Calculated properties

When WMo3Se2Te6 in P3m1 (+0.75% [0001] uniaxial strain) is calculated with rev-vdW-DF2, the calculated lowest direct band-gap energy E_dir is 0.876 eV.

When Cu2GaAlO4 in P-3m1 (+0.5% [11-20] uniaxial strain) is calculated with PBE0, the calculated lowest direct band-gap energy E_dir is 4.639 eV.

When AlScN2 in P4/mmm is calculated with RPBE, the calculated lowest direct band-gap energy E_dir is 0.813 eV.

We ran r2SCAN+rVV10 on cubic germanium(II) telluride in Fm-3m and found that its calculated lowest direct band-gap energy E_dir is 0.148 eV.

Experimentally, SnS (Pnma) has a smallest direct gap of 1.39 eV (alpha-SnS, orthorhombic Pnma, single crystal, 27 K, spectroscopic ellipsometry). When orthorhombic stannous sulfide in Pnma is calculated with HSE06@PBE (remark: doubtful), the calculated lowest direct band-gap energy E_dir is 1.515 eV.

When an isolated sheet of Ge2NCl is calculated with HSE06@PBE, the calculated lowest direct band-gap energy E_dir is 1.827 eV.

When MoSSe in P3m1 (+0.75% (0001) biaxial strain) is calculated with PBE+D3(BJ), the calculated lowest direct band-gap energy E_dir is 0.801 eV.

We ran LDA on an isolated sheet of InGaSSe and found that its calculated lowest direct band-gap energy E_dir is 1.385 eV.